DFT results

| Formula | Space group | System | Functional | Remark | Result | lab value |
|---|---|---|---|---|---|---|
| N1 Nb3 | R-3c, no. 167 | - | hybrid DFT (HSE06) | - | cell volume per atom 14.7 Å³ per atom | - |
| Nb6 Ti1 Zr2 | Fmmm, no. 69 | - | vdW-DF3-opt2 | - | cell volume per atom 18.6 Å³ per atom | - |
| Cd1 Cs1 O4 Rb1 Zr1 | I-4, no. 82 | - | DFT (PBEsol) | - | cell volume per atom 20.9 Å³ per atom | - |
| Ag3B | P6322 | - | LDA (VWN) | - | density of states within about 0.2 eV of the Fermi energy 0.152 states/eV per atom | - |
| Cd5SSe3Te | R3m | +1.2% uniaxial strain along [11-20] | DFT (r2SCAN) | - | mean transverse normal strain -0.428 % | - |
| Si3 Sn1 | P3m1, no. 156 | uniaxial [0001] strain of -2% | DFT (r2SCAN) | - | cell volume per atom 23.1 Å³ per atom | - |
| Ga2 N3 Sc1 Zr6 | C2/m, no. 12 | - | hybrid DFT (HSE06) | - | cell volume per atom 16.7 Å³ per atom | - |
| Zr2ZnAl | I4/mmm | - | hybrid DFT (HSE06) | doubtful: it includes the strain energy of another functional's geometry | ΔHf -0.37 eV atom⁻¹ | - |
| 4Hb-tantalum disulphide | - | biaxially strained by +0.5% in the (0001) plane | rVV10 | without LO-TO splitting | highest optical phonon frequency at Γ 376 cm⁻¹ | unstrained TaS2 (2H, P63/mmc): highest zone-centre phonon = 400 cm⁻¹ (Raman spectroscopy) |
| As1 Au1 Si1 | R3m, no. 160 | - | OFR2 | - | hole effective mass (harmonic mean over directions) 0.265 m_0 | - |
| In2NAs | Pmc21 | - | MACE-MPA-0 (machine-learned potential) | - | cell volume per atom 21.7 Å³ per atom | - |
| Au1 S2 Sb1 | Cm, no. 8 | - | r2SCAN+D3(BJ) | - | density ρ 6.846 g/cm^3; avg. NN distance rNN 2.432 Å; unit cell dimension b 4.038 Å; lattice parameter c 3.939 Å; β (conventional cell) 107.4 deg; average Sb-site bond length (4 nearest neighbors) 2.545 Å | - |
| Al1 As6 In5 | P3m1, no. 156 | uniaxial [1-100] strain of -1.5% | DFT (r2SCAN) | - | lowest zone-centre optic mode frequency (negative when imaginary) 29.13 cm⁻¹ | - |
| Pb3 S1 Se1 Te1 | P3m1, no. 156 | - | PET-OMat-S (machine-learned potential) | - | cell volume per atom 30.7 Å³ per atom | - |
| Al2 As4 In4 N1 Sb1 | Pm, no. 6 | uniaxial [100] strain of +1.5% | vdW-DF3-opt2 | - | cell volume per atom 25.5 Å³ per atom | - |
| AgAlS2 | P-4m2 | at 1.5 GPa | r2SCANh | - | calculated lowest direct bandgap 2.828 eV | AgAlS2 (I-42d) at ambient pressure: band gap = 3.13 eV (single crystal, room-temperature gap) |
| As3 La6 P1 | Cm, no. 8 | - | DFT (r2SCAN) | - | unit cell dimension a 22.23 Å; unit cell dimension b 4.309 Å; lattice parameter c 7.455 Å; density ρ 5.375 g/cm^3; avg. NN distance rNN 2.975 Å; β (conventional cell) 109.5 deg | - |
| N2 Ru1 Sr2 | I4/mmm, no. 139 | - | DFT (r2SCAN) | - | lowest zone-centre optic mode frequency (negative when imaginary) 106.4 cm⁻¹ | - |
| ZrSnO4 | C2/m | - | hybrid DFT (HSE06) | - | cell volume per atom 14.4 Å³ per atom | - |
| Al1 Mo1 Sb1 | I4mm, no. 107 | - | PBEsol+DMFT | - | calculated energy band gap 0.00 eV | - |
| alpha-cadmium diphosphide | - | - | vdW-DF-C09 | - | ΔHf -0.06 eV atom⁻¹ | - |
| Mo4 S1 Se5 Te2 | P1, no. 1 | - | r2SCAN+D3(BJ) | - | lowest zone-centre optic mode frequency (negative when imaginary) 94.96 cm⁻¹ | - |
| Ca2 O6 Sc1 Ta1 | Fm-3m, no. 225 | - | DFT (LDA) | - | largest normal-mode wavenumber at the simulation cell's Brillouin-zone center 935.8 cm⁻¹ | - |
| Cs1 I4 K2 Rb1 | P2/m, no. 10 | - | hybrid DFT (HSE06) | - | calculated lowest direct bandgap 4.796 eV | - |